Computed values

Mn3Ir (Pm-3m) | DFT-LDA | total magnetic moment per atom: 0.00 Bohr magnetons per atom
orthorhombic CoFe3PdNi3 (#44) | SevenNet-l3i5 (machine-learned potential) | arithmetic mean of the Voigt and Reuss shear moduli: 54.23 GPa | VRH-averaged elastic modulus E: 147.2 GPa | VRH Poisson's ratio: 0.357 | polycrystalline longitudinal sound velocity: 5.259 km/s | aggregate shear-wave velocity V_S: 2.477 km/s | θ_D from the mean sound velocity: 363.0 K
LaSF (P63/mmc) | PET-OMat-S (machine-learned potential) | volume per atom: 19.8 Å^3/atom; vs measured: LaSF (P4/nmm): volume 19.09 Å³/atom (diffraction)
monoclinic TlNaCdS2 (#13) | PET-MAD-S 1.6 (machine-learned potential) | E_f: -0.72 eV/atom